Computed values

Formula	Symmetry	experiment	Method	Result
calcium metatantalate	Pbcn	CaTa2O6 (Pnma): volume = 12.41 Å³/atom (diffraction)	HSE06	mean atomic volume 12.7 Å³/atom
CaLaMgTaO6	Pc	-	r2SCANh, of the electrons alone, at long wavelengths	birefringence magnitude 0.025; optical refractive index 1.996
La2NiZn	P2_1/m	-	r2SCAN+rVV10	net magnetic moment μ 0.00 μ_B/atom
LiCaSb	Pnma	-	r2SCANh	calculated band-gap energy 1.41 eV